Simulation summary

* (010)-oriented GeSi3 surface (space group Imm2, No. 44), 19.2 Å thick hydrogen-passivated film: PET-MAD-S 1.6 (machine-learned potential) surface formation energy with respect to the bulk and H2 molecules 0.269 J/m2
* MgZnO2 (space group C2, No. 5), neutral magnesium vacancy (site 2 of 3), calculated in a cell of 36 atoms: DFT-PBEsol mean radial displacement of the defect's first coordination shell (positive outward) 0.233 Å, largest displacement of a host atom 0.315 Å
* (11-20)-oriented TaNbC surface (space group P3m1, No. 156), t_film = 6.2 Å: PET-OMAD-S (machine-learned potential) surface energy per unit area 3.38 J/m2
* Li6ZnCl8 (space group Fm-3m, No. 225), neutral copper interstitial defect, vs. pure elements, 30 atoms/cell: MACE-MPA-0+D3(BJ) (machine-learned potential) defect formation enthalpy ΔHf 1.72 eV
* SnPtS4 (space group C2/m, No. 12), two-dimensional (2D) nanosheet, 4-layer-thick film: PET-MAD-S 1.6+D3(BJ) (machine-learned potential) cleaving energy 0.36 J/m2
* γ-gallium(II) selenide (space group R3m, No. 160), two-dimensional (2D) nanosheet, 4-layer-thick film: HSE06@PBE calculated band gap 1.77 eV [experiment: GaSe (R3m): band gap 2.3 eV (film, doped, 3 layers, 77 K, Scanning tunnelling spectroscopy)]
* InN, (11-20) film, about 7 Å thick: DFT-PBEsol CBM depth below vacuum 4.92 eV
* (11-20)-oriented Pb4S2SeTe surface (space group R3m, No. 160), t_film = 6.6 Å: r²SCAN0 CBM depth below vacuum 3.48 eV